Computed values

TM predicts that Ti2CoRuPt2Al2 in C222 has a net magnetic moment μ of 0.2 μB per atom.

PBEsol+SOC gives NiPt2Co in No. 123 a net magnetic moment μ of 0.8 μB per atom.

PBEsol predicts that MnFe2Ge3 in Cmmm has a net magnetic moment μ of 0.8 μB per atom.

HSE06 predicts that BaV2F6 in No. 162 (remark: not the ground state) has a net magnetic moment μ of 0.7 μB per atom.

AM05+U predicts that Fr2Mn2BrCl5 in No. 38 (+2.4% [100] uniaxial strain, lateral dimensions fixed) (remark: not the ground state) has a net magnetic moment μ of 1.0 μB per atom.

r2SCAN gives YMoGa in No. 129 a net magnetic moment μ of 0.2 μB per atom.

r²SCAN+rVV10 gives MnSnS4 in No. 10 ([010]–[001] shear strain: +1.5%) a net magnetic moment μ of 0.5 μB per atom.

r2SCAN gives RuCoPbO6 in No. 149 (under 8 GPa) a net magnetic moment μ of 0.3 μB per atom.

LDA gives CrPb2 in No. 181 a net magnetic moment μ of 1.4 μB per atom.

HSE06 predicts that NbIrCoAl in F-43m has a net magnetic moment μ of 0.5 μB per atom.

PBEsol+SOC predicts that CrSiTe3 in No. 148 (under uniaxial strain of +2.4% in the [1-100] direction) has a net magnetic moment μ of 0.6 μB per atom. Experiment gives unstrained CrSiTe3 (layered van der Waals honeycomb, R-3) a saturation moment per atom of 0.6 μB (single crystal, 2 K, isothermal magnetization).

LDA predicts that D019 Fe3Ga in No. 194 (under uniaxial strain of +1.6% in the [0001] direction) has a net magnetic moment μ of 1.3 μB per atom.

LAK predicts that CoNi3Cu2 in No. 156 has a net magnetic moment μ of 0.7 μB per atom.

MGGAC predicts that Hf2FeRh in No. 123 has a net magnetic moment μ of 0.2 μB per atom.

PBEsol predicts that Ti2CoPb in No. 216 has a net magnetic moment μ of 0.7 μB per atom.

LAK gives MnFe2Al in No. 225 (using the MnFe2Ga cell parameters) a net magnetic moment μ of 2.2 μB per atom. Measurements on unstrained MnFe2Al (Fm-3m) find a saturation moment per atom of 0.3425 μB (2 K, spontaneous magnetization).

r²SCAN-L predicts that MnCo2Al in No. 225 has a net magnetic moment μ of 1.0 μB per atom. In the lab, MnCo2Al (Fm-3m) shows a saturation moment per atom of 0.99 μB (polycrystal, 5 K, SQUID magnetometry).

WC gives Ba2OsBiO6 in R-3 (remark: not the ground state) a net magnetic moment μ of 0.3 μB per atom.

PBEsol gives Ti4N in No. 221 (using the Zr4N cell parameters) a net magnetic moment μ of 0.0 μB per atom.

PBEsol predicts that Ta10CoCu in No. 12 has a net magnetic moment μ of 0.0 μB per atom.

r²SCAN-L predicts that MoV2S6 in No. 148 (using the MoSn2S6 cell parameters) has a net magnetic moment μ of 0.4 μB per atom.

PBEsol predicts that C15 YbCo2 (+1% equibiaxial strain in (001)) has a net magnetic moment μ of 0.9 μB per atom.

PBEsol gives FeNiO3 in No. 148 a net magnetic moment μ of 0.0 μB per atom.

PBEsol+SOC predicts that Mn2FeSn in No. 123 has a net magnetic moment μ of 1.5 μB per atom. Measurements on Mn2FeSn (alloy, P63/mmc) find a saturation moment per atom of 1.045 μB (5 K, neutron powder diffraction).

AM05 gives Ta2Ti3C2N3 in No. 156 (using the Ta2Mo3C2N3 cell parameters) a net magnetic moment μ of 0.0 μB per atom.

TM predicts that MnFePdGa in No. 216 has a net magnetic moment μ of 1.0 μB per atom.

HSE12s gives B2 RhMn a net magnetic moment μ of 2.6 μB per atom.

PBEsol gives PdNi2Al in P4/mmm a net magnetic moment μ of 0.2 μB per atom.

r2SCAN predicts that Mg3Mn3Se4Te2 in No. 156 (+2% equibiaxial strain in (0001)) (remark: not the ground state) has a net magnetic moment μ of 1.2 μB per atom.

PBEsol gives Mn4Co4BiSb3 in No. 215 (using the Mn4Rh4BiSb3 cell parameters) a net magnetic moment μ of 1.0 μB per atom.

HSE06+D3(BJ) gives Hf2TaVS4Se4 in C2/m a net magnetic moment μ of 0.2 μB per atom.

LDA gives V2MoS5Te in No. 156 a net magnetic moment μ of 0.1 μB per atom.